Calculated properties

## MnTcO$_{4}$ (space group I4$_{1}$md, No. 109)
r2SCAN+U results
calculated band gap: 0.0 eV

## TiVO$_{4}$ (space group Cm, No. 8)
r2SCAN+U results
calculated band gap: 0.9 eV

## Cu(NO3)2 (space group P21/c)
r2SCAN+rVV10 results
largest atomic moment: 0.64 μB
magnetisation: 0.00 T
lead of parallel spins over the best other order: -28 meV per magnetic atom

## LaOsBr (space group P$\bar{3}$m1, No. 164)
PBE results
net moment: 0.0 μB/atom

## Zr2Ir5AlB2 (space group P4/mbm)
r2SCAN results
density: 14.45 g/cm³
energy above competing phases: 53 meV/atom
cohesive energy: 7.20 eV/atom
states at Fermi level: 0.31 per eV per atom

## Zr$_{5}$Nb$_{2}$O$_{12}$ (space group Imm2, No. 44)
r2SCAN results
energy of formation: -3.3 eV/atom

## caesium hexafluoroantimonate (space group Cmcm, No. 63)
PBE results
volume: 35 Å³/atom
measured: CsSbF6 (R-3): volume = 18.62 Å³/atom (diffraction)

## Ca$_{2}$VO$_{4}$ (space group I4/mmm, No. 139)
r2SCAN+U results
density: 3.84 g/cm³
energy above competing phases: 23 meV/atom